When rock-salt BaO [Fm-3m] is calculated with G0W0 from r2SCAN, the theoretical difference between the direct and fundamental G0W0 band gaps without excitonic effects is 0.00 eV. When Sn4Se3S [Pm] (temperature: 600, bands: hse06, carriers: holes, doping: 19) is calculated with perturbation theory (r2SCAN), the optical dielectric constant (AMSET input) is 14.4. We ran DFT (r2SCAN) on the (10-12) face of manganese osmium nitride (Mn2OsN) [P-6m2] (non-spin-polarized) and found that its surface energy per unit area is 3.30 J/m². When Pb3LaTiNb3O14 [P1] is calculated with r2SCAN with independent particles and HSE06's gap, at long wavelengths, the long-wavelength birefringence in the independent-particle approximation is 0.109 and the long-wavelength refractive index (IPA) is 2.39. When OsAl2 [I4/mmm] is calculated with hybrid DFT (HSE06), the theoretical band gap is 0.99 eV. We ran DFT (r2SCAN) on Y3Co2B2N3 [I4/mmm] and found that its formation energy from the elements is -1.31 eV/atom. We ran DFT (r2SCAN) on zirconium molybdenum chloride (Zr6MoCl12) [R-3] and found that its total magnetic moment per atom is 0.00 μB/atom. When the (02-21) face of sodium hafnium fluoride (Na2HfF6) [P-3m1] is calculated with DFT (r2SCAN) (remark: perhaps lowered by a distortion), the surface energy per unit area is 0.20 J/m². When RhVO4 [P43] is calculated with DFT (r2SCAN), the theoretical Eg (direct) is 0.63 eV. When the (10-12) face of hafnium nitride (HfN) [P63/mmc] is calculated with DFT (PBEsol), the surface energy per unit area is 2.36 J/m². When yttrium aluminum carbide (Y3AlC3) [Pnma] is calculated with hybrid DFT (HSE06), the theoretical band gap is 0.53 eV. We ran G0W0 with spin-orbit coupling on Ba2Ge4Te3Se7 [F-43m] and found that its theoretical band gap is 2.13 eV. When BaGe4O9 [P321] is calculated with r2SCAN, harmonic, the lowest zone-center optical phonon frequency from r2SCAN (imaginary modes shown as negative) is 52 cm^-1, the r2SCAN maximum zone-center phonon frequency without the nonanalytic correction is 901 cm^-1, the softest cell-doubling zone-boundary phonon in r2SCAN (imaginary frequencies given as negative) is 38 cm^-1, the frequency of the most unstable phonon mode from r2SCAN (negative, or 0 if all modes are stable) is 0 cm^-1, the upper limit of the r2SCAN phonon spectrum is 921 cm^-1 and the mode-averaged phonon frequency ω_avg from the r2SCAN meta-GGA is 405 cm^-1. When Be2SeS [I-42d] (temperature: 300) is calculated with DFT (r2SCAN), the r2SCAN-BTE phonon thermal conductivity at room temperature, maximised over all directions is 60.96 W/(m K), the mean κ_lat at room temperature with no phonon–isotope scattering (r2SCAN phonon BTE) is 66.53 W/(m K), the Γ_4ph/Γ_total of heat-carrying phonons at room temperature (r2SCAN, BTE) is 3.5 %, the Λ at κ_cum/κL = 0.5 (r2SCAN phonon BTE, 300 K) is 305.6 nm, the lattice contribution to the thermal conductivity along a at room temperature (Boltzmann transport, r2SCAN functional) is 52.37 W/(m K) and the κL along b at room temperature (r2SCAN, phonon BTE) is 52.37 W/(m K). When iron oxide (Fe5O8) [P43212] is calculated with r2SCAN+U, the formation energy from the elements is -1.56 eV/atom. We ran hybrid DFT (HSE06) on lithium bismuth selenide (LiBiSe2) [R-3m] and found that its volume per atom is 24.0 Å³/atom. When MnGe2O5 [Pnma] (temperature: 300) is calculated with DFT (r2SCAN), the Γ_4ph/Γ_total of heat-carrying phonons at room temperature (r2SCAN, BTE) is 9.2 % and the Λ at κ_cum/κL = 0.5 (r2SCAN phonon BTE, 300 K) is 12.5 nm. We ran hybrid DFT (HSE06) on sulvanite-type Cu3TaS4 [P-43m] and found that its theoretical Eg (direct) is 3.44 eV and its theoretical Eg (with SOC) is 2.89 eV. In experiments on it, the optical gap is 2.7 eV (at an unstated temperature, by optical absorption). We ran DFT (r2SCAN) on the Li-Au-In-Sn compound Li4Au2InSn [I-42d] and found that its shear modulus of elasticity is 25 GPa and its Young's modulus E is 67 GPa. We ran r2SCAN+rVV10 on lithium iridium antimonide (Li2IrSb) [F-43m] and found that its total magnetic moment per atom is 0.00 μB/atom. When Lu2CrTh3O12 [P-42m] is calculated with DFT (r2SCAN), the volume per atom is 13.7 Å³/atom. When Ti6B2C3O2 [R-3m] is calculated with DFT (r2SCAN), the ρ is 4.97 g cm⁻³, the formation energy with respect to competing phases is 8 meV per atom, the cohesive energy per atom is 6.92 eV/atom and the density of states at the Fermi level is 0.25 per eV per atom. We ran DFT (r2SCAN) on AlSiB3N3Te [P-3] and found that its total magnetic moment per atom is 0.00 μB/atom. We ran rev-vdW-DF2 on sodium lanthanum bismuth selenide (NaLa2BiSe2) [P-3m1] and found that its formation energy from the elements is -1.52 eV/atom.